Simulation summary

## Tl4Nb2S11 (space group P-1), on the r2SCAN+rVV10 structure
r²SCANh results
computed bandgap: 1.85 eV

## Hg7InS6Cl5 (space group P-1)
SCAN results
atomic volume: 26.0 Å³ per atom
lab value: volume = 25.02 Å³/atom (293 K, diffraction)

## Ir$_{2}$La (space group Fd-3m, no. 227)
BEEF-vdW results
enthalpy of formation: -0.74 eV/atom

## CaCu5-type LaNi$_{5}$
r²SCANh results
spin moment of nickel: 0.66 μB

## Ga$_{5}$O$_{12}$Y$_{3}$ garnet
vdW-DF2 results
longitudinal wave velocity v$_{l}$: 6.74 km s⁻¹
transverse elastic wave velocity: 3.77 km s⁻¹
Debye temperature T$_{D}$: 538 K
lab value: Debye temperature = 585 K (garnet, from elastic constants)

## L12 Rh$_{3}$Sc
HSE06+D3 results
net magnetic moment μ: 0.00 Bohr magnetons per atom

## Rh$_{3}$Th$_{7}$ (space group P6$_{3}$mc, no. 186)
r²SCAN0 results
cell parameter a: 9.981 Å
c-axis length: 6.326 Å
lab value: a = 10.031, c = 6.287 Å (D102)

## Heusler MnRh$_{2}$Sn (space group Fm-3m, no. 225)
optB88-vdW results
spin moment of rhodium: 0.00 μB
spin moment of manganese: 3.73 μB

## Pd2TiIn (space group Fm-3m)
BLYP results
net magnetic moment μ: 0.00 Bohr magnetons per atom

## scheelite-type CaMoO$_{4}$ (space group I4$_{1}$/a, no. 88)
AM05 results
cell parameter a: 5.227 Å
c-axis length: 11.397 Å
lab value: a = 5.226, c = 11.43 Å (scheelite, 298 K, X-ray diffraction)

## B$_{4}$K$_{2}$O$_{7}$ (space group P-1, no. 2)
BLYP results
cell parameter a: 6.612 Å
lattice parameter b: 9.911 Å
c-axis length: 10.617 Å
lattice angle α: 89.01 degrees
β: 77.47 degrees
lattice angle γ: 79.13 degrees

## H$_{2}$Mg$_{7}$O$_{16}$Si$_{4}$ (space group C2, no. 5)
vdW-DF3-opt2 results
enthalpy of formation: -2.78 eV/atom

## diaspore (AlHO$_{2}$) (space group Pnma, no. 62)
PBE+D3 results
polycrystalline shear modulus G: 117 GPa
orientation-averaged Young's modulus: 281 GPa
Poisson's ratio (polycrystalline average): 0.195
C11: 330 GPa
C12: 89.7 GPa
C13: 76.2 GPa
lab value: shear modulus = 117.2 GPa (by Brillouin spectroscopy, on a single crystal)

## Pb3O4 (space group P42/mbc)
vdW-DF-cx results
cell parameter a: 8.834 Å
c-axis length: 6.676 Å
lab value: a = 8.815, c = 6.563 Å (tetragonal)

## Hg3Se2Br2 (space group C2/m)
vdW-DF2 results
atomic volume: 33.7 Å³ per atom
lab value: volume = 28.79 Å³/atom (diffraction)

## AuEuSb (space group P6$_{3}$/mmc, no. 194)
r²SCAN+rVV10 results
net magnetic moment μ: 2.33 Bohr magnetons per atom
lab value: saturation moment per atom = 2.273 μB (single crystal, in a saturating field, in the basal plane, Isothermal magnetization at 2 K)